Calculated properties

With DFT-PBEsol, we obtain for Cs₂FCl [R3̄m] (at a (0001) biaxial strain of -1.2%, indices referred to the ordered structure's axes) a lattice parameter along the a axis of 4.427 Å and a lattice parameter c of 22.91 Å.
With CHGNet 0.3.0 (machine-learned potential), we obtain for Nb2O5 [Pmmn] a cell volume per atom of 14.6 A^3/atom. Measurements on Nb2O5 (C2/c) find a volume of 11.91 Å³/atom (diffraction).
Calculations on Na₃LiTa₄O₁₂ [R32] with SevenNet-0 (machine-learned potential) yield a cell volume per atom of 11.9 A^3/atom.
Calculations on a neutral Cd-on-Te antisite in Cd2SeTe [R3m] (28-atom cell) with DFT-PBE yield a calculated largest energy gap near the Fermi level of 0.920 eV and a calculated HOMO-LUMO gap of 0.000 eV.
With revPBE, we obtain for the (10-10) surface of Al2InGaO6 [P-3m1] (5.4 Å film) an ionisation energy of 6.06 eV.
Calculations on a neutral Ga antisite on the Sc site (Ga_Sc) (site 1 of 2) in Sc₂InGaO₆ [R3] (40-atom host supercell, chemical potentials taken from the elemental phases) with AM05 (remark: doubtful: it includes the strain energy of another functional's geometry) yield an energy of formation of 4.21 eV.
Calculations on the (010) face of ZrWN₂O₂ [Pc] (5.1-Å-thick slab) with PET-MAD-S 1.6 (machine-learned potential) yield a γ_surf of 0.45 J/m².
With MACE-MPA-0 (machine-learned potential), we obtain for a Cu dopant on a Pd site (Cu_Pd) in PdPb₂ [I4/mcm] (substitution level 1/8) a substitution energy of 0.93 eV.
Calculations on a neutral H interstitial defect (Hᵢ) in ScZn₁₂ [C2/m] (26-atom supercell, Zn-rich conditions) with DFT-PBEsol yield an energy of formation of 0.57 eV.
With RPBE, we obtain for the (10-10) surface of MgCdSe2 [P63mc] (7.5 Å film) (remark: doubtful: it includes the strain energy of another functional's geometry) a γ_surf of 0.37 J/m².
Calculations on Ga₂GeSiO₇ [Cm] with DFT-PBEsol yield a cell volume per atom of 10.9 A^3/atom.
With DFT-PBE, we obtain for the (112̄0) face of Zn₂SSe [R3m] (5.9-Å-thick slab) an ionisation energy of 5.86 eV.
With DFT-PBE, we obtain for the (110) surface of TiTaRu2 [Fm-3m] (6.6 Å film) (remark: doubtful) an average DOS within approximately ±0.2 eV of the Fermi level of 0.759 states/eV per atom.
With DFT (LDA), we obtain for La₂Au₆SnSiAl₂ [C2/m] (remark: doubtful: it includes the strain energy of another functional's geometry) an energy relative to the composition-weighted average of LaAu₃SiAl and LaAu₃SnAl in their P2/m forms of 13.59 meV/atom.
Calculations on the (112̄0) face of wurtzite mercuric selenide [P6₃mc] (8.9-Å-thick slab) with DFT-HSE06 yield an electron affinity (EA) of 4.41 eV.
With DFT (LDA), we obtain for sodium selenate [Fddd] a cell volume per atom of 13.1 A^3/atom. Measurements on Na2SeO4 (Fddd) find a volume of 13.94 Å³/atom (diffraction).